Calculated properties

Q: What does HSE06@PBE give for Ga₂AlSb₃ (space group P3m1)?
A: The theoretical E_gap is 0.85 eV.

Experiment gives bulk CdCl2 (R-3m) a band gap of 6.4 eV (single crystal, near-normal-incidence reflectance).
Q: What does PBEsol give for a 2D slab of CdCl₂ (space group R3̄m) (4 layers)?
A: The theoretical E_gap is 3.49 eV.

Q: What does HSE06@PBE give for a sheet of InGaSSe (space group R3m) (3 layers)?
A: The theoretical E_gap is 1.44 eV.

Task: estimate the HSE06 result for a sheet of Pb3GeI8.
Answer: theoretical E_gap 3.06 eV